ordered Sc0.375In0.375Al0.25N (P2/m, no. 10) by PET-OMat-S (machine-learned potential) -> bulk modulus B 187 GPa
Ti3W3Au2 (R32, no. 155) by DFT (PBEsol) -> bulk modulus B 213 GPa
Ti2Nb5 (R-3m, no. 166) by DFT (PBEsol) -> bulk modulus B 162 GPa
RaBaSe2 (R-3m, no. 166) by SOGGA -> bulk modulus B 39 GPa
Zr2Ti3VC6 (P4/mmm) by DFT (PBEsol) -> bulk modulus B 254 GPa
Ba4Hf3SnO12 (P4/mmm, no. 123) by MACE-MPA-0 (machine-learned potential) -> bulk modulus B 152 GPa
palladium diarsenide (C2/c, no. 15) by DFT (PBEsol) -> bulk modulus B 90 GPa
Ag2ZnGeS4 (I-42m, no. 121) by DFT (PBEsol) -> bulk modulus B 70 GPa
ordered ZnSe0.5Te0.5 (Pmmn, no. 59) by DFT (PBEsol) -> bulk modulus B 71 GPa
Zr4SiC2P (P-6m2, no. 187) by DFT (PBEsol) -> bulk modulus B 171 GPa
Al2GeSe (I-42d) by DFT-LDA -> bulk modulus B 63 GPa
Sc5Co4Pt (P4/mmm, no. 123) by PET-OMat-S (machine-learned potential) -> bulk modulus B 116 GPa
ordered Sb2S0.5Se1.5Te (R3m, no. 160) by MACE-MPA-0+D3(BJ) (machine-learned potential) -> bulk modulus B 40 GPa
scandium orthovanadate (P2/c, no. 13) by DFT (PBEsol) -> bulk modulus B 164 GPa; vs experiment: ScVO4 (zircon, I41/amd): bulk modulus = 178 GPa (300 K, high-pressure powder XRD)
SrSn2 (P-3m1, no. 164) by PET-MAD-S 1.6 (machine-learned potential) -> bulk modulus B 38 GPa
HfTeH2 (Pmn2_1, no. 31) by MACE-MPA-0 (machine-learned potential) -> bulk modulus B 73 GPa
ordered Mg0.5Hg0.25Zn0.25Se (I-42m, no. 121) by DFT-LDA -> bulk modulus B 59 GPa
MgLaPd2Al (I-4m2, no. 119) by DFT (PBEsol) -> bulk modulus B 91 GPa
IrAl7 (Pmmm) by DFT (PBEsol) -> bulk modulus B 115 GPa
WSi (P4/nmm) by DFT (PBEsol) -> bulk modulus B 256 GPa
ordered NbAs0.5P0.5 (Pc, no. 7) by DFT (PBEsol) -> bulk modulus B 190 GPa
RbNiAsF6 (P3, no. 143) by DFT (PBEsol) -> bulk modulus B 29 GPa
cubic BaNbO3 by DFT (r2SCAN) -> bulk modulus B 185 GPa
SnSi7 (R3) by PET-OMAD-S (machine-learned potential) -> bulk modulus B 70 GPa
Li2ZnGeTe4 (I-42m, no. 121) by DFT (PBEsol) -> bulk modulus B 31 GPa
NbCo3Al2 (P4/mmm, no. 123) by DFT (PBEsol) -> bulk modulus B 206 GPa
MnGeN2 (P63/mmc) by DFT (r2SCAN) -> bulk modulus B 193 GPa
LaRhPt (Imma, no. 74) by DFT (PBEsol) -> bulk modulus B 161 GPa
TaCo2As2 (P-3m1) by hybrid DFT (HSE06) -> bulk modulus B 201 GPa
ordered Mg0.4Cd0.4Zn0.2Te (R3m, no. 160) by DFT (PBEsol) -> bulk modulus B 40 GPa
ordered ZnBr0.5Cl1.5 (Fmm2, no. 42) by HSE06+D3(BJ) -> bulk modulus B 19 GPa
SnPbScI7 (Cm, no. 8) by DFT (PBEsol) -> bulk modulus B 13 GPa